Cu2Ga3 intermetallic [C2/c, No. 15] by r²SCAN => real part of the dielectric function at 633 nm -18, imaginary part of the dielectric constant at a wavelength of 633 nm 27
TiFeCuGa intermetallic [F-43m, No. 216] by r²SCAN => orbital-resolved DOS at EF for Ti 3d (eV⁻¹ per Ti atom) 1.11, orbital-resolved DOS at EF for Fe 3d (eV⁻¹ per Fe atom) 0.48, orbital-resolved DOS at EF for Cu 3d (eV⁻¹ per Cu atom) 0.21, orbital-resolved DOS at EF for Ga 4s (eV⁻¹ per Ga atom) 0.013, orbital-resolved DOS at EF for Ga 4p (eV⁻¹ per Ga atom) 0.27
potassium copper chloride K3Cu2Cl9 [P-3m1, No. 164] by r²SCAN => magnetic moment 0.0 μB/atom
Rb1 S5 Si1 Ta1 [P-1, No. 2] by r2SCAN+rVV10 shifted to the HSE06 gap => theoretical blueshift of the absorption onset from the bandgap 0.01 eV, optical absorption edge at 10 μm⁻¹ (direct transitions only) 1.82 eV, linear absorption coefficient (direct transitions, 589 nm) 14 per μm, η_max of an ideal 0.5 μm thick solar cell (direct transitions only) 30.5 %
As2 O1 Zr6 [C2/m, No. 12] by r²SCAN (remark: metallic, and in good metals electrons carry most of the heat) => B/G 2.10, longitudinal sound velocity 5.70 km/s, transverse sound velocity 3.08 km/s, average sound velocity 3.43 km/s, Debye temperature 386 K, minimal lattice thermal conductivity (k_min) 0.94 W/m·K
Ca2Rh2Sn intermetallic [C2/c, No. 15] by r²SCAN => average QTAIM atomic volume of Ca 14.3 Å^3, average QTAIM atomic volume of Rh 27.4 Å^3, average QTAIM atomic volume of Sn 27.2 Å^3
cesium bismuth tin bromide CsBiSnBr6 [P312, No. 149] by r2SCAN+rVV10 => mn* parallel to the (001) plane 0.71 m_0, electron effective mass along c 1.5 m_0
lanthanum iridium copper arsenide La2Ir3CuAs4 [P-4m2, No. 115] by r²SCAN => volume 19 Å³ per atom
lithium plutonium chloride LiPu2Cl8 [C2/m, No. 12] by r2SCAN+rVV10 => volume 24 Å³ per atom
C2H6TeSBr4 [P-1] by r2SCAN+rVV10 => volume 18 Å³ per atom [experimental value: volume 18.30 Å³/atom (120 K, diffraction)]
CeMgAg [P-62m] by r²SCAN => volume magnetization μ0M 0.22 T, spin polarization at the Fermi level 21 %
Au2InAl2 intermetallic [P63/mmc, No. 194] by r²SCAN => theoretical fundamental gap including spin–orbit effects 0.00 eV
Cr3 Ni1 O24 S6 [R3, No. 146] by r2SCAN+U => electric field gradient Vzz at Ni -0.195 ×10²¹ V/m², asymmetry parameter of the electric field gradient at Ni 0.00, unsigned quadrupole coupling constant (QCC) of Ni 0.765 MHz, highest zero-field quadrupole resonance frequency of the Ni nuclei 0.382 MHz
Ca6 Ge1 O8 [Fm-3m, No. 225] by r²SCAN => shear modulus G 75.6 GPa, Young's modulus E 186 GPa, Poisson ratio (ν) 0.23, calculated density 3.53 g/cm^3, bulk modulus 116 GPa, universal anisotropy 0.01
ruthenium silicide Ru5Si3 [Pbam, No. 55] by r²SCAN => absorption cross section per particle volume (C_abs/V) for a small sphere immersed in water, 400 to 700 nm 11 μm²/μm³, absorption cross section per particle volume (C_abs/V) for a small sphere immersed in water, 700 to 1350 nm 4.1 μm²/μm³
V3OF11 [P-1] by r2SCAN+U+rVV10 => me* along [1−10] 5.7 m_0
Cl2 Cs3 I3 Na2 [I4/mmm, No. 139] by r2SCAN+rVV10 => per-atom electron population of the occupied Cs(5p) states 6.0, band center ε_5p − E_VBM of occupied Cs states -7.14 eV, per-atom electron population of the occupied I(5p) states 5.7, band center ε_5p − E_VBM of occupied I states -0.62 eV, per-atom electron population of the occupied Cl(3p) states 5.8, band center ε_3p − E_VBM of occupied Cl states -1.97 eV
Ca3Mg9Rh2 intermetallic [Immm, No. 71] by r²SCAN => per-atom electron population of the occupied Rh(4d) states 9.0, barycentre of the filled part of the Rh 4d band referenced to the Fermi energy -1.96 eV
Tl3LaY2S6 [C2/m] by r2SCAN+rVV10 => theoretical direct gap Eg,dir with spin-orbit coupling included 2.07 eV
HfTaN2 [Pbcm] by r²SCAN => plasma energy ħω_p 3.89 eV, √⟨v_F²⟩ 4.82 ×10⁵ m/s, product of resistivity and mean free path 16.5 ×10⁻¹⁶ Ω m², smallest intraband plasma frequency 1.82 eV, max. plasma freq. 5.41 eV, resistivity × MFP along the best axis 8.80 ×10⁻¹⁶ Ω m²
Cs5H2F3 [C2/m] by r2SCAN+rVV10 => theoretical minimum vertical gap between the valence and conduction bands 3.70 eV
KNiPaS3 [Cmcm] by r2SCAN shifted to the HSE06 gap => index of refraction for a-polarized light (589 nm) 3.64, refractive index n along [010] at λ = 589 nm 2.74, n (E ∥ c, λ = 589 nm) 4.31
Ba1 P2 Se8 Sn1 [P-3, No. 147] by r2SCAN+rVV10 shifted to the HSE06 gap => RI (long-wavelength limit) 3.13, clamped-ion dielectric permittivity ε(∞) 9.79, index of refraction at 589 nm 3.06, optical anisotropy Δn in the long-wavelength limit 0.052, Δn at 589 nm 0.711, optical absorption edge at 1 μm⁻¹ (direct transitions only) 1.15 eV
hafnium iron arsenide Hf3Fe4As4 [Pm, No. 6] by r²SCAN => NN Fe–As separation 2.43 angstrom, NN Hf–As separation 2.61 angstrom